With PET-MAD-S 1.6 (machine-learned potential), we obtain for the molybdenum selenide MoSe2 in Pnnm a cell volume per atom of 19.6 A^3/atom.
With PET-OMAD-S (machine-learned potential), we obtain for MgTl2SiSe4 in I-42m (+1% biaxial strain in the (001) plane) a cell volume per atom of 26.0 A^3/atom.
With r2SCAN meta-GGA, we obtain for Ba3La in P4/mmm a cell volume per atom of 56.1 A^3/atom.
Calculations on B2 IrAl in Pm-3m with GGA-PBEsol yield a cell volume per atom of 13.4 A^3/atom.
Calculations on the lithium copper titanium selenide LiCu3TiSe4 in P-43m with PET-MAD-S 1.6 (machine-learned potential) yield a cell volume per atom of 20.8 A^3/atom.
Calculations on intermetallic HfPd2Au in I4/mmm with r2SCAN meta-GGA yield a cell volume per atom of 16.5 A^3/atom.
Calculations on GaSe in C2/m with HSE06+D3(BJ) yield a cell volume per atom of 23.6 A^3/atom. When GaSe (P63/mmc) is measured, the volume is 24.24 Å³/atom (diffraction).
Calculations on the gadolinium cobalt germanide GdCoGe3 in Fmm2 with r2SCAN meta-GGA yield a cell volume per atom of 17.6 A^3/atom.
Calculations on the barium calcium zinc phosphide BaCaZnP2 in Cmc21 with PET-OMat-S (machine-learned potential) yield a cell volume per atom of 25.3 A^3/atom.
Calculations on the cesium sodium bismuth bromide CsNa2BiBr6 in R3 with PET-OMat-S (machine-learned potential) yield a cell volume per atom of 37.4 A^3/atom.
With GGA-PBEsol, we obtain for Hf2AlSiGe in Imm2 a cell volume per atom of 16.9 A^3/atom.
With r2SCAN meta-GGA, we obtain for the hafnium niobium nitride Hf2NbN2 in R-3m a cell volume per atom of 13.5 A^3/atom.